First-principles data

Al3Ni (#221) by EAM (force field) → mean atomic volume 13.7 Å³ per atom
CoFe (#166) by EAM (force field) → mean atomic volume 11.3 Å³ per atom [measured: CoFe (Pm-3m): volume = 11.66 Å³/atom (diffraction)]
ThSiO4 (#141) by PBEsol → mean atomic volume 13.3 Å³ per atom [measured: volume = 13.43 Å³/atom (diffraction)]
WC-type TaC by PBEsol → mean atomic volume 11.3 Å³ per atom [measured: TaC (Fm-3m): volume = 11.04 Å³/atom (diffraction)]
LaCuPt4 (#65) by PBEsol → mean atomic volume 17.6 Å³ per atom
Pb2SnSe2Te (#107) by PBEsol → mean atomic volume 29.6 Å³ per atom
ordered Sn0.5Ge0.5O2 (#3) by PBE → mean atomic volume 16.3 Å³ per atom
γ-CuBr by PBE → mean atomic volume 23.5 Å³ per atom [measured: volume = 23.09 Å³/atom (diffraction)]
PdNiGe2 (#26) by PBEsol → mean atomic volume 14.5 Å³ per atom
WCoAl (P3112) by PBEsol → mean atomic volume 13.3 Å³ per atom
D0a NbNi3 by PET-OMat-S (machine-learned potential) → mean atomic volume 12.4 Å³ per atom [measured: volume = 12.32 Å³/atom (diffraction)]
B2AsN (P-4m2) by PBE → mean atomic volume 9.7 Å³ per atom
alpha-SnO (#129) by r²SCAN+rVV10 → mean atomic volume 17.1 Å³ per atom [measured: volume = 17.48 Å³/atom (diffraction)]
wurtzite CdTe (P63mc) by PBEsol+D3(BJ) → mean atomic volume 33.5 Å³ per atom [measured: CdTe (F-43m): volume = 34.01 Å³/atom (diffraction)]
ordered Hf0.5Ti0.5O2 (#88) by SevenNet-0 (machine-learned potential) → mean atomic volume 10.7 Å³ per atom
HgIn2 (I4/mmm) by PET-MAD-S 1.6 (machine-learned potential) → mean atomic volume 25.5 Å³ per atom
ordered Hf0.25Ti0.75O2 (#121) by optB88-vdW → mean atomic volume 10.4 Å³ per atom
Ta3MoCo2 (Fmm2) by PBE → mean atomic volume 15.2 Å³ per atom
PtS2 (#164) by LDA → mean atomic volume 16.5 Å³ per atom [measured: volume = 18.26 Å³/atom (diffraction)]
CoNiRu (#44) by PET-OMat-S (machine-learned potential) → mean atomic volume 11.6 Å³ per atom
Sn2PtS2Se4 (Cm) by PET-OMAD-S+D3(BJ) (machine-learned potential) → mean atomic volume 21.0 Å³ per atom
PtPdGe2 (#26) by PET-OMat-S (machine-learned potential) → mean atomic volume 16.7 Å³ per atom
BaSrHf2O6 (#123) by r2SCAN → mean atomic volume 14.3 Å³ per atom
MnP-type PdSi (Pnma) by PBEsol → mean atomic volume 14.6 Å³ per atom [measured: volume = 14.65 Å³/atom (diffraction)]
RhAsSe3 (#12) by LDA → mean atomic volume 22.0 Å³ per atom
KAlF4 (#119) by r²SCAN+rVV10 → mean atomic volume 14.8 Å³ per atom [measured: KAlF4 (P4/mbm): volume = 13.06 Å³/atom (diffraction)]
Pb2MoWO8 (#82) by PET-OMat-S (machine-learned potential) → mean atomic volume 15.6 Å³ per atom
Pb2GeSiO8 (C2/m) by PBE → mean atomic volume 11.7 Å³ per atom
Ta2NbSb (#40) by PBE → mean atomic volume 18.6 Å³ per atom
half-Heusler TaFeSb (F-43m) by PBEsol → mean atomic volume 17.0 Å³ per atom
BiSbTe3 (#8) by PBE+D3(BJ) → mean atomic volume 32.6 Å³ per atom
NaCuCl2 (#156) by PET-OMat-S+D3(BJ) (machine-learned potential) → mean atomic volume 22.8 Å³ per atom